rock-salt NaCl in Fm-3m, on the lattice of AgCl by MACE-MPA-0 (machine-learned potential) => Hill shear modulus 15.56 GPa, VRH-averaged elastic modulus E 38.77 GPa, C11 53.62 GPa, C12 11.33 GPa, C44 12.65 GPa, ν_VRH 0.246; vs measured: unstrained NaCl (Fm-3m): Young's modulus 40.1 GPa, C11 48.7 GPa (single crystal, 300 K), Poisson's ratio 0.248 (treated as isotropic solid); unstrained NaCl (cubic, Fm-3m): C12 12.88 GPa (single crystal, 298 K), C44 12.87 GPa (single crystal, 298 K); unstrained NaCl (halite, Fm-3m): shear modulus 14.9 GPa (isotropic polycrystalline average)
AuZn in P63/mmc by vdW-DF => calculated band-gap energy 0.0 eV; vs measured: AuZn (CsCl type, Pm-3m): band gap 0 eV (a metal, no gap)
GeSiO4 in C2, +0.8% biaxial strain in the (001) plane by rigid-ion Morse (force field) => strain energy per atom 0.807 meV atom⁻¹, average in-plane stress (σxx + σyy)/2 (tensile > 0) 0.909 GPa
Fe5Ni2Pt in #6, at 6 GPa by r2SCAN => magnetic moment 2.0 μB/atom
YSc2In2N5 in #44 by LDA (remark: doubtful) => directionally averaged hole effective mass (harmonic mean) 0.369 mₑ
NaTlSb2Te4 in C2/m by PBE+D3 => atomic volume 33 Å³ per atom
NaGaSeTe in P4mm by MACE-MPA-0 (machine-learned potential) => atomic volume 24 Å³ per atom
SnGe2Te3 in #8, -1% biaxial strain in the (100) plane by HSE06@PBE => calculated smallest valence-to-conduction band gap at the same k-point 0.528 eV
Mg3GaAlO6 in #160, +1% uniaxial strain along [0001] by r2SCAN => average electron effective mass 0.37 mₑ
Mn5FeSn2 in #38, on the lattice of Mn5FeGe2 by r2SCAN+rVV10 => mean density of states in a window of roughly ±0.2 eV centred on EF 0.695 states/eV per atom, DOS spin polarization near EF -31.05 %, largest atomic spin magnetic moment 3.335 Bohr magnetons
MoWN2 in #25 by PBE => mean density of states in a window of roughly ±0.2 eV centred on EF 0.501 states/eV per atom, ⟨vF⟩ 5.531 10⁵ m/s
TaMoS2Se2 in #187, +2.4% biaxial strain in the (0001) plane by rev-vdW-DF2 (remark: without LO-TO splitting) => highest phonon wavenumber at q = 0 (without LO–TO splitting) 385 1/cm
Ge2NF in #39, at 3 GPa by PBE0@PBE => calculated band-gap energy 1.6 eV
antifluorite lithium sulfide in #225 by HSE06@PBE => calculated band-gap energy 4.3 eV
AlB5N6 in Cm by PET-MAD-S 1.6 (machine-learned potential) (remark: doubtful: it includes the strain energy of another functional's geometry) => enthalpy of formation -1.2 eV/atom
Al3As2PO12 in #5, -1.6% uniaxial strain along [001] by CHGNet 0.3.0 (machine-learned potential) => atomic volume 15 Å³ per atom